Calculated properties

[AM05] Pd2Co (C2/m, #12), ferromagnetic order: net moment = 0.87 μB per atom
[HISS] CoMo5W2 (Pmmm, #47): net moment = 0.34 μB per atom
[optB88-vdW] CoNi2Cu2Al5 (P4mm): net moment = 0.04 μB per atom
[GGA-PBEsol] Co13Ti3 (P-6m2, #187), at 4 GPa: net moment = 0.88 μB per atom
[GGA-PBEsol] Cu2Ni3Co5 (Amm2, #38): net moment = 1.02 μB per atom
[GGA-PBEsol] V2Pb3O7 (I4/mmm, #139): net moment = 0.02 μB per atom
[HSE12s] ordered Fe3Ga0.5In0.5 (P4/mmm, #123) (remark: doubtful: it relaxed to a cell whose proportions differ from the given one's by over 8%): net moment = 2.25 μB per atom
[r²SCAN] BiUTe (P4/nmm, #129): net moment = 0.94 μB per atom [measured: saturation moment per atom = 0.7333 μB (single crystal, along c, 2 K, VSM magnetisation against field)]
[PBEsol+SOC] Ga2MnSbO8 (Cmmm, #65): net moment = 0.17 μB per atom
[rMS-RPBEl] UCoAl (P-62m), +2.25% biaxial strain in the (0001) plane: net moment = 0.38 μB per atom
[DFT-LDA] Ga2CoFe4 (R-3m, #166): net moment = 1.09 μB per atom
[r²SCAN] Co3Ir3W2 (Pm, #6): net moment = 0.41 μB per atom
[r²SCAN] Ga3NbCr4 (I4/mmm, #139): net moment = 1.21 μB per atom
[GGA-PBEsol] RuPrBa2O6 (I4/mmm, #139): net moment = 0.28 μB per atom
[r²SCAN] Cu3Ti2 (I4/mmm, #139), (001) biaxial strain, ε_∥ = +1%, ε_⊥ = 0: net moment = 0.27 μB per atom
[PBE+U] Mn8Zn3NiO16 (P-4m2, #115): net moment = 0.07 μB per atom
[HSE] Ni2PdCuMn2 (P4/mmm, #123), at 4 GPa: net moment = 1.66 μB per atom
[r²SCAN-L] RuPdCo6 (Pmm2, #25): net moment = 1.36 μB per atom
[HSE] Ba2MnO4 (I4/mmm): net moment = 0.00 μB per atom
[HSE] V5MgO12 (C2, #5), -2% strain applied along the [100] axis: net moment = 0.17 μB per atom
[SOGGA11] Ga3Co4Mn (P4/mmm, #123) (remark: doubtful): net moment = 0.58 μB per atom
[WC] NiPt3 (P4/mmm, #123), +0.8% strain applied along the [001] axis: net moment = 0.34 μB per atom
[r²SCAN] NiVSrAs2 (I-4m2, #119): net moment = 0.23 μB per atom
[r²SCAN] RhCrF6 (P-31c, #163), lattice fixed to that of CuRhF6: net moment = 0.38 μB per atom
[GGA-PBEsol] MoPO5 (C2/c): net moment = 0.14 μB per atom
[r²SCAN] Mn2V2Se3S3 (Pm): net moment = 1.20 μB per atom
[LAK] MnRh2In (P4/mmm), +1% biaxial strain in the (001) plane: net moment = 1.17 μB per atom
[r²SCAN] VTl3F7 (Cm, #8): net moment = 0.09 μB per atom
[r²SCAN] AgNiB2Br8 (P-3m1, #164): net moment = 0.08 μB per atom
[WC] NiAuRb2F6 (Fm-3m, #225): net moment = 0.10 μB per atom
[HISS] CrPtF6 (P-1), on the lattice of CuPtF6: net moment = 0.25 μB per atom
[r²SCAN] Fe2TeS6 (P42/mnm, #136): net moment = 0.67 μB per atom